First-principles data

Within r²SCAN, monoclinic K3GeSe3 in C2/m, No. 12 (-1.2% biaxial strain in the (010) plane) is found to have a unit-cell parameter a of 8.976 Å, a cell length b of 13.02 Å, a unit-cell parameter c of 8.372 Å, a ρ_calc of 3.244 g/cm^3, a mean nearest-neighbour distance of 2.758 Å and a d_min(Se–first shell) of 2.362 Å. In experiments on unstrained K3GeSe3 (phase not stated), the density is 3.23 g/cm³ (single crystal, directly measured).

NiAs-type ScTe in P63/mmc was studied in r²SCAN, where its unit-cell parameter a equals 4.160 Å, its unit-cell parameter c equals 6.864 Å, its ρ_calc equals 5.572 g/cm^3, its mean nearest-neighbour distance equals 2.952 Å and its smallest separation between any scandium atom and another atom equals 2.952 Å. In experiments on it, a = 4.13, c = 6.749 Å (NiAs type) and the density is 5.65 g/cm³ (hexagonal, 298 K).

wurtzite beryllium oxide in P63mc, No. 186 (-1% uniaxial strain along [11-20]) was studied in r²SCAN, where its unit-cell parameter a equals 2.693 Å, its unit-cell parameter c equals 4.381 Å, its ρ_calc equals 3.038 g/cm^3, its mean nearest-neighbour distance equals 1.638 Å, its d_min(Be–first shell) equals 1.638 Å and its longest center-to-vertex distance in the Be coordination polyhedron equals 1.654 Å. Experiment gives unstrained BeO (P63mc) a = 2.698 Å and a density of 3000 kg/m³ (300 K).

tetragonal YInAl2N4 in I-4, No. 82 was studied in r²SCAN, where its unit-cell parameter a equals 4.847 Å, its unit-cell parameter c equals 9.012 Å, its ρ_calc equals 4.922 g/cm^3 and its mean nearest-neighbour distance equals 1.981 Å.

cubic Cr2Ir in Fd-3m, No. 227 was studied in PBEsol, where its unit-cell parameter a equals 6.603 Å, its ρ_calc equals 13.67 g/cm^3 and its mean nearest-neighbour distance equals 2.469 Å.

Within r²SCAN, cubic Cs3TeO4F in P-43m, No. 215 (+3% biaxial strain in the (111) plane) is found to have a unit-cell parameter a of 6.257 Å, a ρ_calc of 4.139 g/cm^3, a mean nearest-neighbour distance of 2.368 Å, a d_min(F–first shell) of 3.048 Å, a longest center-to-vertex distance in the F coordination polyhedron of 3.210 Å and a (111) out-of-plane strain of -2.392 %.

Sr2PbO4 in P21/m (at 4 GPa) was studied in r²SCAN, where its unit-cell parameter a equals 6.194 Å, its cell length b equals 5.973 Å, its unit-cell parameter c equals 6.905 Å, its ρ_calc equals 6.143 g/cm^3, its mean nearest-neighbour distance equals 2.151 Å and its average of the 4 shortest interatomic distances from the Pb site equals 2.055 Å.

zinc aluminate spinel in Fd-3m, No. 227 was studied in r²SCAN, where its unit-cell parameter a equals 8.081 Å, its ρ_calc equals 4.616 g/cm^3, its mean nearest-neighbour distance equals 1.917 Å, its d_min(Al–first shell) equals 1.912 Å and its longest center-to-vertex distance in the Al coordination polyhedron equals 1.912 Å. Experiment gives ZnAl2O4 (Fd-3m) a = 8.086 Å (spinel, X-ray diffraction) and a density of 4.58 g/cm³ (spinel, specific gravity).

w-boron arsenide was studied in r²SCAN, where its unit-cell parameter a equals 3.365 Å, its unit-cell parameter c equals 5.576 Å, its ρ_calc equals 5.206 g/cm^3, its mean nearest-neighbour distance equals 2.066 Å and its mean nearest-neighbour (NN) distance of arsenic for a coordination number of 4 equals 2.071 Å. In experiments on BAs (F-43m), the density is 5.22 g/cm³.

trigonal CsRbLiInH6 in P3m1, No. 156 (-0.8% biaxial strain in the (0001) plane) was studied in r²SCAN, where its unit-cell parameter a equals 6.157 Å, its unit-cell parameter c equals 5.135 Å, its ρ_calc equals 3.410 g/cm^3, its mean nearest-neighbour distance equals 2.191 Å, its d_min(Li–first shell) equals 2.047 Å and its longest center-to-vertex distance in the Li coordination polyhedron equals 2.052 Å.

tetragonal CoPtCu in P4/nmm, No. 129 was studied in r²SCAN, where its unit-cell parameter a equals 2.694 Å, its unit-cell parameter c equals 10.46 Å, its ρ_calc equals 13.89 g/cm^3 and its mean nearest-neighbour distance equals 2.529 Å.

NiAs-type IrSn (+1% biaxial strain in the (11-20) plane) was studied in r²SCAN, where its unit-cell parameter a equals 4.009 Å, its unit-cell parameter c equals 5.685 Å, its ρ_calc equals 13.21 g/cm^3, its mean nearest-neighbour distance equals 2.703 Å, its d_min(Ir–first shell) equals 2.703 Å and its longest center-to-vertex distance in the Ir coordination polyhedron equals 2.843 Å. When unstrained IrSn (NiAs type, P63/mmc) is measured, a = 3.99 Å.